First-principles data

- IrGe (space group P4/nmm): HSE06 lowest optical phonon frequency at Γ (imaginary shown as negative) 70.68 1/cm
- HfCo<sub>3</sub>Al<sub>2</sub> (space group P4/mmm): PBEsol mean density of states in a window of roughly ±0.2 eV centred on E<sub>F</sub> 0.546 states/eV per atom, Hill-averaged shear modulus G<sub>H</sub> 90.97 GPa, Young's modulus (Voigt–Reuss–Hill average) 234.4 GPa, elastic stiffness constant C<sub>11</sub> 317.9 GPa, elastic stiffness constant C<sub>12</sub> 81.01 GPa, elastic stiffness constant C<sub>13</sub> 146.6 GPa
- AlVW (space group P3m1): MACE-MPA-0 (machine-learned potential) (remark: without LO-TO splitting) highest Γ-point phonon frequency 320 1/cm
- hcp Cd (space group P6<sub>3</sub>/mmc): rSCAN (remark: doubtful) ⟨v<sub>F</sub>⟩ 12.33 10⁵ m/s
- montroydite (HgO) (space group Pnma): HSE06+D3(BJ) calculated minimum direct energy gap 2.714 eV
- zinc blende CdS (space group F-43m): r2SCAN (remark: doubtful) mean phonon thermal conductivity κ<sub>ph</sub> at a temperature of 300 K 15.84 W/(m·K), average lattice thermal conductivity of the isotopically pure crystal at room temperature 16.73 W/(m·K); vs experiment: CdS (wurtzite, P63mc): thermal conductivity 0.16 W/(cm K) (298 K)
- MgZn<sub>5</sub>O<sub>6</sub> (space group P-3m1): r²SCAN+D3(BJ)-ATM lowest optical phonon frequency at Γ (imaginary shown as negative) 69.54 1/cm, one-third of the trace of the high-frequency dielectric tensor 4.377, n<sub>∞</sub> (orientational average) 2.092
- Hf<sub>2</sub>ZrTi<sub>3</sub>N<sub>6</sub> (space group C2/m): r²SCAN+rVV10 mean density of states in a window of roughly ±0.4 eV centred on E<sub>F</sub> 0.381 states/eV per atom, ΔE<sub>mix</sub> vs. R-3m HfTiN<sub>2</sub> and R-3m ZrTiN<sub>2</sub> -0.082 meV atom⁻¹
- Hf<sub>2</sub>TaNbC<sub>4</sub> (space group I4/mmm): PBEsol calculated bandgap energy 0.0 eV
- antiperovskite Sc<sub>3</sub>InN (space group Pm-3m), -2.4% [110] uniaxial strain: PET-OMat-S (machine-learned potential) lowest optical phonon frequency at Γ (imaginary shown as negative) 143.6 1/cm
- KGaGeSe<sub>3</sub>S (space group P1): HISS calculated bandgap energy 3.8 eV
- NbRu<sub>2</sub>Pt (space group P4/mmm), +2.25% [100]/[001] shear strain: r2SCAN mean density of states in a window of roughly ±0.2 eV centred on E<sub>F</sub> 0.702 states/eV per atom, ⟨v<sub>F</sub>⟩ 4.905 10⁵ m/s, total energy per atom referenced to zero strain 5.170 meV atom⁻¹, shearing stress (τ) 4.996 GPa
- Au<sub>3</sub>Ag<sub>2</sub> (space group C2/m), -1.2% (001) biaxial strain: r²SCAN+rVV10 mean density of states in a window of roughly ±0.2 eV centred on E<sub>F</sub> 0.255 states/eV per atom, total energy per atom referenced to zero strain 1.752 meV atom⁻¹, average in-plane stress (σ<sub>xx</sub> + σ<sub>yy</sub>)/2 (tensile > 0) -1.382 GPa
- Pt<sub>2</sub>Cu<sub>3</sub> (space group C2/m): MACE-MPA-0 (machine-learned potential) lowest optical phonon frequency at Γ (imaginary shown as negative) 90.71 1/cm
- Rb<sub>4</sub>HCl<sub>3</sub> (space group Cmmm), at a pressure of 6 GPa: PBEsol cell volume per atom 26 A^3/atom
- Ag<sub>3</sub>Au<sub>2</sub>Zn (space group P4/mmm): PBEsol mean density of states in a window of roughly ±0.2 eV centred on E<sub>F</sub> 0.265 states/eV per atom, Drude plasma energy ħω_p averaged over directions 8.097 eV, unscreened plasma energy in the basal plane 8.177 eV, Drude plasma frequency for light polarized along c 7.935 eV, direction-averaged ρλ 9.272 10⁻¹⁶ Ω m², bulk resistivity × MFP, basal plane 9.047 10⁻¹⁶ Ω m²
- Ga<sub>2</sub>TaSbO<sub>8</sub> (space group Cmmm): SevenNet-l3i5 (machine-learned potential) Hill-averaged shear modulus G<sub>H</sub> 89.07 GPa, Young's modulus (Voigt–Reuss–Hill average) 229.0 GPa, ν<sub>VRH</sub> 0.286, speed of sound (longitudinal, polycrystalline) 6.518 km/s, v<sub>t</sub> (polycrystal) 3.570 km/s, Debye temperature derived from elastic moduli 528.2 K
- delafossite AgInO<sub>2</sub> (space group R-3m), +0.8% (11-20) biaxial strain: M08-SO calculated minimum direct energy gap 5.308 eV; vs experiment: unstrained AgInO2 (3-layer polytype, R-3m): smallest direct gap 3.0 eV (powder, diffuse reflectance)
- Pd<sub>2</sub>Si (space group P4/nmm): PET-OMat-S (machine-learned potential) bulk modulus 162 GPa
- Hf<sub>3</sub>S<sub>4</sub>Se<sub>2</sub> (space group P3m1): rVV10 calculated minimum direct energy gap 1.319 eV
- Hf3MoN4 (space group Pmm2): PBEsol bulk modulus 295 GPa
- RbInO<sub>2</sub> (space group R-3m): PBEsol (remark: doubtful) harmonic average of the effective mass of holes over crystal directions 1.291 m0
- Mg<sub>3</sub>Zr<sub>4</sub>Al (space group P4/mmm): PBEsol cell volume per atom 21 A^3/atom
- VW (space group Fd-3m): PBEsol cell volume per atom 14 A^3/atom
- YTiGe (space group P4/nmm): vdW-DF3-opt1 cell volume per atom 20 A^3/atom; vs experiment: volume 20.85 Å³/atom (diffraction)
- Na<sub>2</sub>GeN<sub>2</sub> (space group I4/mmm), +0.75% (100) biaxial strain: HSEsol cell volume per atom 16 A^3/atom
- Cd<sub>2</sub>HgZnS<sub>4</sub> (space group R3m), +3% [1-100] uniaxial strain: PET-OMat-S (machine-learned potential) (remark: without LO-TO splitting) highest Γ-point phonon frequency 301 1/cm
- Cd<sub>2</sub>SnGeBr<sub>8</sub> (space group P-1): vdW-DF2 cell volume per atom 34 A^3/atom
- ZnSc<sub>2</sub>ZrN<sub>4</sub> (space group I-4): PBEsol bulk modulus 147 GPa
- In3Ga2P3Sb2 (space group R3m): HSE06 cell volume per atom 27 A^3/atom
- PbCdSnTe<sub>3</sub> (space group P3m1): HSE06 Hill-averaged shear modulus G<sub>H</sub> 14.86 GPa, Young's modulus (Voigt–Reuss–Hill average) 40.02 GPa, elastic stiffness constant C<sub>11</sub> 68.25 GPa, elastic stiffness constant C<sub>12</sub> 34.22 GPa, elastic stiffness constant C<sub>13</sub> 31.90 GPa, elastic stiffness constant C<sub>33</sub> 59.63 GPa
- GaIn3BAs5 (space group Cm): r2SCAN formation energy from the elements -0.2 eV per atom